First-principles data

At the PBEsol level, hcp Cd (P63/mmc, No. 194) shows a volume per atom of 21.1 Å^3/atom. In the lab, it shows a volume of 21.59 Å³/atom (diffraction). According to PBEsol on HSE06 bands + SOC, GaAl2P2Sb (I-4m2) (-1.2% uniaxial strain along [001]) has a directionally averaged electron mobility at room temperature of 352.8 cm²/Vs, a μn (∥ stress, 300 K) of 73.97 cm²/Vs, a μn (⊥ stress, avg., 300 K) of 492.2 cm²/Vs, a p-type carrier mobility at room temperature (orientational average) of 577.6 cm²/Vs, a longitudinal hole mobility μh (along the stress, T = 300 K) of 335.7 cm²/Vs and an average μh normal to the stress axis at room temperature of 698.6 cm²/Vs. According to HSE06, ScZrTi2As2 (I4mm) (on the lattice of ScZrTi2Sb2) has a density of states N(E) averaged over approximately EF ± 0.2 eV of 0.585 states/eV per atom. According to GFN1-xTB (tight binding), the titanium niobium carbide Ti4NbC4 (I4/m, No. 87) has a second-order elastic constant C44 of 102.2 GPa, a Poisson's ratio νH in the Hill approximation of 0.275, a polycrystalline longitudinal elastic wave velocity vl of 8.162 km/s, a shear sound speed (polycrystalline) of 4.546 km/s and an elastic Debye temperature θD of 693.0 K. According to r2SCAN, the aluminum indium nitride AlIn5N6 (R3, No. 146) has an elastic Debye temperature θD of 432.8 K. According to WC, the hafnium titanium boride HfTiB4 (P6/mmm, No. 191) (1 + 1 superlattice) has a calculated electronic band gap of 0.00 eV. At the PBEsol level, the zirconium ruthenium iridium silicide ZrRuIrSi2 (I-4m2, No. 119) shows a density of states N(E) averaged over approximately EF ± 0.2 eV of 0.425 states/eV per atom, a GH of 101.4 GPa, an E_VRH of 262.9 GPa, a second-order elastic constant C11 of 348.0 GPa, a second-order elastic constant C12 of 158.9 GPa and a second-order elastic constant C13 of 138.2 GPa. According to PBEsol, intermetallic Mg2AgZn2Hg (C2/m, No. 12) (+0.75% biaxial strain in the (001) plane) has a cell parameter a of 9.272 Å, a b-axis length of 5.207 Å, a unit-cell parameter c of 5.503 Å, a D_calc of 7.456 g cm⁻³, an average nearest-neighbor distance of 2.789 Å and a smallest first-neighbour distance of magnesium of 3.083 Å.